DFT results

We ran r2SCAN+D3(BJ) on S1 Se3 Ti1 W1 in P3m1, #156 and found that its D_calc is 6.756 g cm⁻³, its nearest-neighbor distance averaged over all atoms is 2.499 angstrom, its cell length a is 3.349 angstrom, its unit-cell parameter c is 12.67 angstrom and its mean bond length between the Ti site and its 6 nearest neighbours is 2.485 angstrom.
Experimentally, Pt (Fm-3m) has a volume of 15.09 Å³/atom (diffraction). We ran AM05 on Pt and found that its mean atomic volume is 14.9 A^3/atom.
We ran GGA-PBEsol on Co3 Cu3 Ni4 in P3m1, #156 (-3% equibiaxial strain in (0001), other strain components zero) and found that its magnetization M is 0.64 Bohr magnetons per atom.
When Hf1 O6 Sr2 Zr1 in Amm2, #38 is calculated with r²SCAN, the calculated direct gap Eg,dir is 4.327 eV.